r2SCAN+D3(BJ) gives AuCu3-type YbSn3 (111) (8.0 Å film) a near-Fermi-level density of states (DOS, window half-width ≈ 0.2 eV) of 0.544 states/eV per atom.

DFT (LDA) predicts that Mn5Ir (10-10) (P-62m) (11.3 Å film) has a near-Fermi-level density of states (DOS, window half-width ≈ 0.2 eV) of 1.231 states/eV per atom.

mBEEF gives Ta2CN (110) (Cmc2_1) (4.1 Å film) a near-Fermi-level density of states (DOS, window half-width ≈ 0.2 eV) of 0.656 states/eV per atom.

HISS predicts that Nb4AgSnC2 (11-20) (P-6m2) (4.8 Å film) has a near-Fermi-level density of states (DOS, window half-width ≈ 0.2 eV) of 0.461 states/eV per atom.

hybrid DFT (HSE06) predicts that the (11-20) surface of Sc4InGeC2 (P-6m2) (4.9 Å film) (remark: doubtful) has a near-Fermi-level density of states (DOS, window half-width ≈ 0.2 eV) of 0.215 states/eV per atom.

EV93 predicts that ordered Zr0.8Ti0.2C (001) (I4/mmm) (11.5 Å film) has a near-Fermi-level density of states (DOS, window half-width ≈ 0.2 eV) of 0.155 states/eV per atom.

optB88-vdW predicts that Pt5Zn (P4/mmm) has a near-Fermi-level density of states (DOS, window half-width ≈ 0.2 eV) of 1.251 states/eV per atom.

DFT (LDA) predicts that a two-dimensional crystal of TiSnSSe3 (Cm) (2 layers) has a near-Fermi-level density of states (DOS, window half-width ≈ 0.2 eV) of 0.278 states/eV per atom.

PBEsol+SOC predicts that Ni8Al (I4/mmm) has a near-Fermi-level density of states (DOS, window half-width ≈ 0.2 eV) of 1.356 states/eV per atom, a highest spin magnetic moment among all atomic sites of 0.391 μB and a maximum absolute local orbital moment of 0.028 μB.

DFT (r2SCAN) gives a (110) film of Sc2HfCu (about 9 Å thick (on the ordered crystal's own axes), with Mn for the outermost Cu) a near-Fermi-level density of states (DOS, window half-width ≈ 0.2 eV) of 1.146 states/eV per atom, a spin polarization near the Fermi level of -18.42 % and a highest spin magnetic moment among all atomic sites of 3.941 μB.

hybrid DFT (HSE06) predicts that the (100) surface of La2SnO (P4/nmm) (9.4 Å film) has a near-Fermi-level density of states (DOS, window half-width ≈ 0.2 eV) of 0.231 states/eV per atom.

HSE12 predicts that rock-salt YSb (Fm-3m) has a near-Fermi-level density of states (DOS, window half-width ≈ 0.2 eV) of 0.077 states/eV per atom.

DFT-PBEsol predicts that Sc5SiS4 (110) (I4/m) (5.8 Å film) has a near-Fermi-level density of states (DOS, window half-width ≈ 0.2 eV) of 0.457 states/eV per atom.

DFT-PBEsol gives RhPt4Al5 (110) (P4/m) (14.3 Å film) a near-Fermi-level density of states (DOS, window half-width ≈ 0.2 eV) of 0.420 states/eV per atom.

PBEsol+SOC gives TbCuSb2 (P4/nmm) a near-Fermi-level density of states (DOS, window half-width ≈ 0.2 eV) of 1.919 states/eV per atom, a highest spin magnetic moment among all atomic sites of 5.628 μB and a maximum absolute local orbital moment of 1.801 μB. In the lab, it shows an ordered moment of 7.8 μB (for Tb, 1.4 K, neutron powder diffraction).

vdW-DF-C09 gives V2MnPd6 (C2/m) (remark: doubtful) a near-Fermi-level density of states (DOS, window half-width ≈ 0.2 eV) of 0.971 states/eV per atom, a spin polarization near the Fermi level of -24.55 % and a highest spin magnetic moment among all atomic sites of 3.571 μB.

HSE12 gives CuTiGe (100) (I4/mmm) (10.8 Å film) a near-Fermi-level density of states (DOS, window half-width ≈ 0.2 eV) of 0.350 states/eV per atom.

DFT-PBEsol predicts that ordered MnAs0.5Sb0.5 (P-6m2) has a near-Fermi-level density of states (DOS, window half-width ≈ 0.2 eV) of 0.644 states/eV per atom, an avg. Fermi velocity vF of 3.247 10⁵ m/s, a spin polarization near the Fermi level of -28.04 % and a highest spin magnetic moment among all atomic sites of 2.769 μB.

HISS predicts that CrGe (10-10) (P6/mmm) (10.0 Å film) has a near-Fermi-level density of states (DOS, window half-width ≈ 0.2 eV) of 0.275 states/eV per atom.

hybrid DFT (HSE06) gives CuIn2Sb2 (P2_1/c) a near-Fermi-level density of states (DOS, window half-width ≈ 0.2 eV) of 0.307 states/eV per atom.

DFT-PBEsol predicts that α-CTa2 (11-20) (4.6 Å film) has a near-Fermi-level density of states (DOS, window half-width ≈ 0.2 eV) of 0.765 states/eV per atom.

MVS predicts that Bi3Sb2Te2 (C2/m) has a near-Fermi-level density of states (DOS, window half-width ≈ 0.2 eV) of 0.227 states/eV per atom.

PBEsol+SOC predicts that YFePdSi2 (I-4m2) has a near-Fermi-level density of states (DOS, window half-width ≈ 0.2 eV) of 0.578 states/eV per atom.

OFR2 predicts that a (010)-oriented film of MgPd3P (about 8 Å thick (on the ordered crystal's own axes)) has a near-Fermi-level density of states (DOS, window half-width ≈ 0.2 eV) of 0.542 states/eV per atom.

DFT (r2SCAN) predicts that the (100) surface of Ni2HfGe2 (P4/nmm) (7.5 Å film) has a near-Fermi-level density of states (DOS, window half-width ≈ 0.2 eV) of 0.573 states/eV per atom.

DFT (r2SCAN) predicts that Hf5C4N (100) (C2/m) (18.7 Å film) has a near-Fermi-level density of states (DOS, window half-width ≈ 0.2 eV) of 0.263 states/eV per atom.

DFT-PBEsol predicts that Mg3Y2Au4 (10-10) (P-3m1) (8.2 Å film) (remark: doubtful: the cells may differ in a second way, such as a distortion that only some of them made, so their differences needn't come from the stated change) has a near-Fermi-level density of states (DOS, window half-width ≈ 0.2 eV) of 0.521 states/eV per atom.

r2SCAN+SOC predicts that Nb2WMo6 (100) (C2/m) (12.1 Å film) has a near-Fermi-level density of states (DOS, window half-width ≈ 0.2 eV) of 0.635 states/eV per atom.

rMS-RPBEl gives CaPd2PAs (I4mm) a near-Fermi-level density of states (DOS, window half-width ≈ 0.2 eV) of 0.376 states/eV per atom.

r2SCAN+SOC gives LaIrIn2 (Cmcm) a near-Fermi-level density of states (DOS, window half-width ≈ 0.2 eV) of 0.498 states/eV per atom.

DFT-PBEsol gives BaYZn2Ge2 (11-20) (P-3m1) (4.2 Å film) a near-Fermi-level density of states (DOS, window half-width ≈ 0.2 eV) of 0.828 states/eV per atom.

TM predicts that Ba2IrO4 (I4/mmm) has a near-Fermi-level density of states (DOS, window half-width ≈ 0.2 eV) of 0.543 states/eV per atom.